{"compound": "YInGa2O6", "space_group": "P-3m1, trigonal", "system": "biaxially strained by +1.5% in the (0001) plane", "method": "HSE06@PBE", "calculated smallest valence-to-conduction band gap at the same k-point [eV]": 3.658}
{"compound": "Ga2AlAs3", "space_group": "Imm2", "method": "GFN1-xTB (tight binding)", "minimum optical phonon frequency ω_min at the Γ point (imaginary modes negative) [cm⁻¹]": 60.85}
{"compound": "Zn2TeSe", "space_group": "P-6m2, hexagonal", "method": "GGA-PBEsol", "formation energy per atom [eV per atom]": -0.25}
{"compound": "Al3P2As", "space_group": "C2221", "method": "r²SCAN+D3(BJ)", "remark": "doubtful: it includes the strain energy of another functional's geometry", "relative energy E_rel (reference: I-4m2 ordering) [meV/atom]": -1.671}
{"compound": "SnSi2C3", "space_group": "I-4m2", "system": "+2.4% biaxial strain in the (001) plane", "method": "revPBE", "hole effective mass (harmonic mean over directions) [mₑ]": 0.435}
{"compound": "In2Ga2SSe3", "space_group": "P3m1, trigonal", "system": "-3% axial strain along [11-20] at fixed cross-section", "method": "GGA-PBEsol", "remark": "doubtful: it includes the strain energy of another functional's geometry", "strain energy [meV/atom]": 3.399}
{"compound": "wurtzite SiGe", "space_group": "P63mc", "method": "GGA-PBEsol", "remark": "without LO-TO splitting", "top zone-centre optical mode [cm⁻¹]": 404, "experiment": "Si0.5Ge0.5 (diamond-type random alloy, Fd-3m): highest zone-centre phonon = 490 cm⁻¹ (film, 300 K, Raman scattering)"}
{"compound": "rhombohedral RbGeI3", "space_group": "R3m, rhombohedral", "system": "+3% biaxial strain in (10-10), no Poisson relaxation", "method": "GGA-PBEsol", "remark": "doubtful: the k-mesh, or the interpolation on it, may be too coarse", "nearest-neighbor distance averaged over all atoms [angstrom]": 3.032, "shortest I nearest-neighbour distance [angstrom]": 2.806, "maximum distance from I to its first-shell neighbors [angstrom]": 3.169}
{"compound": "Hg4SeTe3", "space_group": "I-42m, tetragonal", "method": "r²SCAN", "formation energy per atom [eV per atom]": -0.20}
{"compound": "Mn2OTe", "space_group": "P3m1, trigonal", "method": "r²SCAN", "remark": "doubtful: it includes the strain energy of another functional's geometry", "formation energy per atom [eV per atom]": -0.84}
{"compound": "CoRhAl", "space_group": "P3m1", "method": "GGA-PBE", "net magnetization [Bohr magnetons per atom]": 0.35}
{"compound": "Sn5Sb", "space_group": "Cm, monoclinic", "method": "PET-OMAD-S (machine-learned potential)", "volume per atom [Å^3/atom]": 27.1}